Computed values

formula; symmetry; system; method; remark; result; lab value
CdHgTe2; P3m1; P3m1 order with 25% unlike pairs; Stillinger-Weber (force field); -; energy measured from that of the P3m1 ordering with an unlike-pair fraction of 38% 0.000 meV/atom; -
HfZrSiGeTe8; -; sheet, +2% uniaxial strain along a shortest lattice vector; HSE06@PBE; -; ionization energy 5.1 eV; -
Na5CsS6; #38; -; AM05; -; computed energy gap 0.8 eV; -
TaYBa2F12; #21; uniaxial [010] strain of -1%; AM05; doubtful; electron effective mass 6.87 m_e; -
AgSbPCl; #6; at a pressure of 1.5 GPa; GGA-PBE; -; near-Fermi-level density of states (DOS, window half-width ≈ 0.2 eV) 0.187 states/eV per atom; -
B2NP; #115; -; LDA; without LO-TO splitting; highest optical phonon frequency at Γ 923 cm^-1; -
FeLaO3; #167; at a pressure of 8 GPa; WC; -; magnetization M 0.5 μ_B/atom; FeLaO3 (orthorhombic perovskite, Pnma) at ambient pressure: saturation moment per atom 0.0088 μB (single crystal, in a saturating field, weak ferromagnetic moment of canted antiferromagnet)
MnNbB2; #38; -; PET-OMat-S (machine-learned potential); -; B0 237 GPa; -
H4PF; #186; -; HSE; -; computed energy gap 6.9 eV; -
Tl2PbC2; #164; -; r²SCAN; -; near-Fermi-level density of states (DOS, window half-width ≈ 0.2 eV) 0.662 states/eV per atom; -
quartz (SiO2); #154; -; r2SCAN+D4; -; mean atomic volume 12 Å³ per atom; volume 12.62 Å³/atom (diffraction)
InBiSeTe2; -; two-dimensional structure; rSCAN; doubtful; E_vac − E_CBM 4.9 eV; -
PdPtTe4; #14; -; GGA-PBEsol; -; computed energy gap 0.0 eV; -
Sn2SSe; #25; -; GGA-PBE; -; mean atomic volume 27 Å³ per atom; -
PbMg; #123; +3.6% (001) biaxial strain; GGA-PBE; -; "near-Fermi-level density of states (DOS, window half-width ≈ 0.2 eV) 0.454 states/eV per atom; average electron speed at the Fermi level 11.91 10⁵ m/s; mean in-plane stress σ∥ (positive = tensile) 0.832 GPa"; -
Al4Se3S; #156; -; r2SCAN+D3(BJ); without LO-TO splitting; highest optical phonon frequency at Γ 475 cm^-1; -